optB88-vdW gives PtPbSeTe (P4/mmm) a D(E) averaged from about 0.2 eV below to about 0.2 eV above EF of 0.469 states/eV per atom and an average Fermi velocity of 8.709 10⁵ m/s.
DFT-LDA gives titanium aluminide (R3̄m) a D(E) averaged from about 0.2 eV below to about 0.2 eV above EF of 1.121 states/eV per atom.
In the lab, unstrained SrHfO3 (cubic perovskite, Pm-3m) shows a band gap of 6.1 eV. HSE06@PBE predicts that tetragonal SrHfO3 (I4/mcm) (-2.4% biaxial strain in the (001) plane) has a calculated electronic band gap of 5.93 eV.
DFT (PBEsol) gives Ba3MgNb2O9 (P-3m1) (at 10 GPa) a calculated Eg (direct) of 3.050 eV.
DFT (PBEsol) gives In₂AlGaAs₃Sb (Amm2) (Amm2 order with 100% unlike pairs) an atomic volume of 26.8 Å^3/atom.
MACE-MPA-0 (machine-learned potential) predicts that a nanosheet of ordered W₀.₅Mo₀.₅Se₂ (+1% biaxial strain in its plane) (remark: without LO-TO splitting) has a maximum zone-center phonon frequency (no LO-TO splitting) of 314 cm-1.
In experiments on InGaO3 (P63/mmc), the volume is 11.42 Å³/atom (diffraction). SevenNet-0 (machine-learned potential) predicts that InGaO₃ (R32) has an atomic volume of 11.6 Å^3/atom.
HSEsol predicts that a nanosheet of ordered PbS₀.₅Se₀.₅ (+1% uniaxial strain along a shortest lattice vector) has a calculated electronic band gap of 1.64 eV.
SevenNet-0 (machine-learned potential) gives ordered Sn₁.₅Si₁.₅N₄ (C2) (remark: without LO-TO splitting) a maximum zone-center phonon frequency (no LO-TO splitting) of 873 cm-1.
DFT (PBE) predicts that Mg3Al2N4 (C2/c) (remark: doubtful) has an orientationally averaged effective hole mass (harmonic average) of 0.740 m_0.
DFT-LDA predicts that La₃Pb (Pm3̄m) has a D(E) averaged from about 0.2 eV below to about 0.2 eV above EF of 1.330 states/eV per atom, a Hill-averaged shear modulus GH of 24.01 GPa, a modulus of elasticity (Hill average) of 61.82 GPa, a c11 of 70.19 GPa, a c12 of 37.60 GPa and a c44 of 31.14 GPa.
When WS2 (P63/mmc) is measured, the highest zone-centre phonon is 438 cm⁻¹ (at 300 K, by infrared reflectance, on a pressed pellet). rev-vdW-DF2 gives 2H-tungsten disulfide (remark: without LO-TO splitting) a maximum zone-center phonon frequency (no LO-TO splitting) of 437 cm-1.
r2SCAN meta-GGA predicts that B2 RuHf (Pm3̄m) has a vt (polycrystal) of 2.812 km/s and a Debye temperature from elastic constants of 364.5 K.
SevenNet-0+D3(BJ) (machine-learned potential) gives SbScSe₂Te (R3m) (remark: doubtful: it relaxed to a cell whose proportions differ from the given one's by over 8%) a formation energy from the elements of -0.86 eV atom⁻¹.
DFT (PBEsol) gives a nanosheet of indium monosulfide an IP of 6.41 eV.
EAM (force field) gives AgCuAl2 (P2/m) (remark: doubtful: it relaxed to a cell whose proportions differ from the given one's by over 8%; without LO-TO splitting) a maximum zone-center phonon frequency (no LO-TO splitting) of 314 cm-1.